DFT results

LDA predicts that D022 TaAl3 has an average volume per atom of 15.1 Å3/atom. As measured, TaAl3 (I4/mmm) has a volume of 15.75 Å³/atom (293 K, diffraction).